DFT results

crystal	space group	case	method	remark	result	experiment
AgGaP₂Se₆	P-31c	-	r2SCAN+D3(BJ)	-	formation energy -0.27 eV per atom	-
MgCdMn4S2Se4	P1	-	HSE06	not the ground state	calculated bandgap 1.95 eV	-
Sc₃InO₆	R3	-	AM05	doubtful: it includes the strain energy of another functional's geometry	formation energy -2.99 eV per atom	-
Y₂NiO₄	I4/mmm	in the La₂NiO₄ lattice	HISS	-	largest atomic spin magnetic moment 1.695 μB	-
BeTe	F-43m	+1.6% biaxial strain in the (111) plane, other dimensions held	r2SCAN	-	electron band mass 0.37 m₀	-
Ba₂HgSe₂F₂	P-4m2	-	MS0	-	cell volume per atom 25.1 A^3/atom	-
Nb9AsO25	P4/n	+3% uniaxial strain along [110]	PBEsol	-	direction-averaged hole mass m_h (harmonic mean) 3.349 m₀; strain energy 7.549 meV/atom; uniaxial stress (+ tensile, − compressive) 5.918 GPa	-
In₄NAs₂Sb	R3m	-	PET-OMat-S (machine-learned potential)	-	cell volume per atom 27.6 A^3/atom	-
Mg₂BeCd₃Te₆	P3m1	biaxially strained by -1.5% in the (0001) plane	r2SCANh	-	calculated minimum direct band gap 2.101 eV	-
HfZr	P-6m2	-	rSCAN	-	DOS within ~0.2 eV of E_F 0.782 states/eV per atom; avg. Fermi velocity v_F 3.667 10⁵ m/s	-
Mg₅HgS₄Te₂	P3m1	-	MACE-MPA-0+D3(BJ) (machine-learned potential)	without LO-TO splitting	highest-frequency Γ mode without LO–TO splitting 371 cm^-1	-
CsCl-type titanium aluminide	-	-	WC	-	calculated bandgap 0.00 eV	TiAl (P4/mmm): band gap = 0 eV (metallic, no gap)
Ni₅Sn	R32	FM state	HSE06	-	DOS within ~0.4 eV of E_F 0.341 states/eV per atom; spin polarisation in the vicinity of the Fermi level -18.96 %; largest atomic spin magnetic moment 0.920 μB	-
Ir₈Ga	I4/mmm	-	GAM	-	DOS within ~0.2 eV of E_F 1.242 states/eV per atom	-
Hf₂RuGe₂	P4/mbm	-	PBEsol	-	bulk elastic modulus 177 GPa	-
CuAl2-type iron digermanide	-	strained +3% in shear between [110] and [001]	BEEF-vdW	-	magnetic moment 0.38 μ_B/atom	-
LaBiCu₂O₄	P-3m1	in the LaYCu₂O₄ lattice	PBEsol	-	direction-averaged hole mass m_h (harmonic mean) 1.983 m₀; C11 177.0 GPa; C12 102.8 GPa; C13 121.2 GPa; C33 239.5 GPa	-
In₄SnSe₄	Pa-3	-	rev-vdW-DF2	-	calculated minimum direct band gap 0.783 eV	band gap = 1.6 eV (powder, diffuse reflectance UV-visible spectroscopy)
β-mercury sulfide	-	-	HSE06	-	calculated bandgap 0.41 eV	HgS (F-43m): optical gap = 0.54 eV (film, absorption edge from transmission and reflection)
MgGa3	Pm-3m	-	HSE06	-	cell volume per atom 18.2 A^3/atom	-
Ca₄Bi₂O	I4/mmm	strained +3.6% in shear between [001] and [100]	HSE06	-	electron band mass 0.24 m₀	-
Na2AlH5	P4/mmm	-	r2SCAN	-	electron band mass 0.45 m₀	-
PbHgSSe	Cm	-	PBEsol	-	a 14.18 Å; b lattice parameter 4.144 Å; lattice parameter c 7.007 Å; calculated density 8.539 g cm⁻³; mean NN distance 2.674 Å; β (conventional cell) 101.4 degrees	-
Ti₃NiS₆	R-3	-	GFN1-xTB (tight binding)	doubtful: it relaxed to a cell whose proportions differ from the given one's by over 8%	calculated bandgap 0.03 eV	Ni0.3333TiS2 (alloy): band gap = 0 eV (a metal, no gap)
B₇NP₆	I-4m2	biaxially strained by +3% in the (001) plane	r2SCAN	-	cell volume per atom 11.3 A^3/atom	-
TaIrAgAl	F-43m	-	r2SCAN	-	calculated bandgap 0.16 eV	-
TaAg₃	P-6m2	-	PBEsol	-	calculated density 12.40 g cm⁻³; mean NN distance 2.853 Å; a 2.853 Å; lattice parameter c 9.588 Å; mean bond length between the Ag site and its 12 nearest neighbours 2.878 Å	-
bismuth antimonate (BiSbO₄)	Cmmm	-	r2SCAN	-	energy at which optical absorption first reaches 10 per micrometre 2.553 eV; spectral reflectance at 589 nm 20.69 %; n at 589 nm 2.669	-
Cd₄SSe₂Te	R3m	-	PBEsol	-	cell volume per atom 28.8 A^3/atom	-
Ga₂Al₄AsSb₅	P3m1	-	PET-OMAD-S (machine-learned potential)	-	Hill shear modulus 28.64 GPa; modulus of elasticity (Hill average) 72.65 GPa; C11 95.53 GPa; C12 32.72 GPa; C13 28.04 GPa; C33 101.7 GPa	-
V6OsCo	Pm-3	-	RPA@r2SCAN	-	formation energy -0.24 eV per atom	-
VWO₅	Cm	-	GAM	-	largest atomic spin magnetic moment 0.960 μB	-